r²SCAN+SOC predicts that ScAlSi (space group P-62m, hexagonal) has a density of states N(E) averaged over approximately E$_{F}$ ± 0.2 eV of 0.401 states/eV per atom.
DFT-r2SCAN predicts that Zn$_{3}$WN$_{4}$ (space group I-42m, tetragonal) has a cell parameter a of 4.623 angstrom, a c of 9.129 angstrom, a mass density of 7.420 g/cm^3 and an avg. NN distance r$_{NN}$ of 1.937 angstrom.
DFT-PBEsol gives In$_{2}$GaAsPSb (space group Cm, monoclinic) (+1.12% shear strain between [100] and [010]) a strain energy of 0.243 meV atom⁻¹ and a shearing stress (τ) of 0.256 GPa.
HISS predicts that SrNb$_{2}$Pt$_{2}$ (space group I4/mmm, tetragonal) has a volume per atom of 21 Å^3/atom.
DFT-PBEsol gives AgIr$_{2}$Sn$_{2}$ (space group P-3m1, trigonal) a volume per atom of 19 Å^3/atom.
AM05 predicts that Fe$_{4}$Al$_{3}$Ge (space group P4/mmm, tetragonal) has a net magnetic moment μ of 0.2 Bohr magnetons per atom.
LDA+U gives GdGa$_{3}$O$_{6}$ (space group R3, rhombohedral) (-2.4% uniaxial strain along [0001]) a maximum atom-resolved spin moment of 6.861 μB.
MACE-MPA-0 (machine-learned potential) gives Rb$_{2}$NaInBr$_{4}$ (space group P2/m, monoclinic) a lowest zone-centre optic mode frequency (negative when imaginary) of 27.43 cm^-1.
Measurements on unstrained SrFeO3 (cubic perovskite, Pm-3m) find a highest zone-centre phonon of 559 cm⁻¹ (300 K, far-infrared ellipsometry). DFT-PBEsol gives perovskite SrFeO$_{3}$ (-1.5% biaxial strain in the (110) plane) (remark: without LO-TO splitting) a top zone-centre optical mode of 586 cm^-1.
DFT-PBEsol predicts that RbGaPH (space group P3m1, trigonal) (remark: without LO-TO splitting) has a top zone-centre optical mode of 1601 cm^-1.
PET-MAD-S 1.6+D3(BJ) (machine-learned potential) predicts that SrCoO6Br (space group P312) (-0.5% uniaxial strain along [0001]) has a volume per atom of 12 Å^3/atom.
Measurements on NaO (P-62m) find a volume of 12.40 Å³/atom (diffraction). AM05 predicts that NaO (space group P-6m2, hexagonal) has a volume per atom of 13 Å^3/atom.